Calculated properties

Compound; Space group; System; Method; Remark; Result; expt.
CoTeS2; R-3m; -; r2SCAN; -; D(E) averaged from about 0.4 eV below to about 0.4 eV above EF 0.396 states/eV per atom; -
(010) Zr2S3 surface; C2/m; 10.7 Å thick layer; r2SCAN; -; surface formation energy 0.76 J/m2; -
Ca3Ag2Zn; P4/mmm; Sc substituting for Ca (next to 4 Ag and 4 Zn), 1 in 12; r2SCAN; -; "unit-cell edge length a 3.647 angstrom; unit cell dimension c 10.97 angstrom; average distance from the impurity site to the 8 nearest atoms 2.914 angstrom; relative variation of the volume per atom -2.155 %"; -
TiTaNbRu3; P4mm; -; HSE06; doubtful: it includes the strain energy of another functional's geometry; E_form -0.62 eV/atom; -
PtTe; P42/mmc; (101) surface, 6.8 Å film; PBEsol; -; surface formation energy 0.54 J/m2; -
layered LiCrO2; R-3m; -; LDA; not the ground state; maximum atom-resolved spin moment 2.571 μ_B; ordered moment 2.68 μB (for Cr, neutron diffraction)
V5Se4; I4/m; Zr_V (12-fold site), 1 of 15 replaced; HSE06; -; substitution energy 0.32 eV; -
(100) RbZnInAs2 surface; C2/m; 6.7 Å thick layer; HISS; -; calculated lowest direct bandgap 1.149 eV; -